Simulation summary

formula & symmetry & observed & theory & remark & result \\
\hline
intermetallic Ti$_{2}$NbPd & Fm$\bar{3}$m & - & r²SCAN & the magnetic order is undecided & net magnetization 0.04 Bohr magnetons per atom \\
thallium indium diselenide & R$\bar{3}$m & - & r2SCAN+rVV10 & - & formation energy -0.65 eV atom⁻¹ \\
silver aluminum sulfide & P3m1 & volume 18.14 Å³/atom (diffraction) & the RPA on the volume (on r2SCAN's orbitals) & - & RPA atomic volume 18.30 A^3/atom \\
nickel zirconium oxide (Ni$_{2}$ZrO$_{4}$) & Fd$\bar{3}$m & - & r2SCAN+U & - & mass density 5.70 g/cm^3; energy above the convex hull of competing phases 128 meV atom⁻¹ \\
gadolinium platinum germanide (Gd$_{2}$PtGe$_{2}$) & C2/m & - & r²SCAN & - & mass density 10.20 g/cm^3; energy above the convex hull of competing phases 7 meV atom⁻¹; atomisation energy per atom 5.37 eV atom⁻¹; electronic DOS g(E$_{F}$) 0.46 per eV per atom \\
barium tantalum oxide (Ba$_{2}$Ta$_{5}$O$_{9}$) & P4/mmm & - & r2SCAN+DMFT at 600 K & - & magnetic-ion PDOS normalized to the total DOS at the poorer DMFT gap edge (0 when the gap is absent or determined by a wide band) 0.00 % \\
Mg5TeS4 & I4/mmm & - & r²SCAN & - & bulk modulus B 68 GPa \\
copper cadmium gallium sulfide (CuCdGaS$_{3}$) & Cc & - & HSE06+D3 & - & calculated minimum direct band gap 1.86 eV; calculated E$_{g}$ (with SOC) 1.86 eV; mass density 4.71 g/cm^3; energy above the convex hull of competing phases 22 meV atom⁻¹ \\